Calculated properties

Ba2TiSnO6 (P4/mmm, tetragonal), -0.75% biaxial strain in the (001) plane by DFT (LDA) => volume 12.9 Å³ per atom
Cu2CdSnO4 (P312, trigonal), +3% biaxial strain in the (10-10) plane by MACE-MPA-0 (machine-learned potential) => volume 15.0 Å³ per atom
SiC (Imm2) by DFT-PBE => volume 10.7 Å³ per atom [lab value: SiC (R3m): volume 10.36 Å³/atom (diffraction)]
Mo4SSe7 (P3m1, trigonal), -2.4% biaxial strain in the (0001) plane by PBE+D3(BJ) => volume 18.7 Å³ per atom
TmCo12B6 (R-3m, rhombohedral) by DFT-PBE => volume 9.8 Å³ per atom
wurtzite ZnSe (P63mc, hexagonal) by Stillinger-Weber (force field) => volume 22.8 Å³ per atom [lab value: volume 22.39 Å³/atom (diffraction)]
Bi2RuCoO6 (P4/mmm, tetragonal) by DFT-PBEsol => volume 11.6 Å³ per atom
V2Se5 (I4/mmm) by DFT (r2SCAN) => volume 34.2 Å³ per atom